DFT results

rhombohedral InAlO3 (#161), (10-10)-plane biaxial strain: -1% by MACE-MPA-0+D3(BJ) (machine-learned potential) → volume 10.2 A^3/atom
Pb2Sb2S3Po2 (P-3m1) by r2SCAN+rVV10 → volume 28.9 A^3/atom
cubic ZrNbMnFe (#216) by HSE → volume 14.8 A^3/atom
monoclinic Pb2HgS2Te (#8) by GGA-PBEsol → volume 28.3 A^3/atom
Ba4Nb2O9 (P63/m) by HSE → volume 17.6 A^3/atom
monoclinic In2TaNbO8 (#3), (010)-plane biaxial strain: -1.2% by PET-MAD-S 1.6 (machine-learned potential) → volume 11.9 A^3/atom
cubic K2ZrPoO6 (#225) by PET-MAD-S 1.6 (machine-learned potential) → volume 14.1 A^3/atom
rutile-type ZrO2 by PET-OMat-S+D3(BJ) (machine-learned potential) → volume 12.9 A^3/atom [lab value: ZrO2 (P21/c): volume = 11.73 Å³/atom (298 K, diffraction)]
tetragonal Y2Co4Si3P (#99) by PET-OMat-S (machine-learned potential) → volume 14.4 A^3/atom
orthorhombic N2O (#62) by rev-vdW-DF2 → volume 15.3 A^3/atom
trigonal Zn2SnTe3 (#164) by GGA-PBEsol → volume 25.0 A^3/atom
tetragonal Ca5Pb4Al (#123), at 0.5 GPa by GGA-PBEsol → volume 27.7 A^3/atom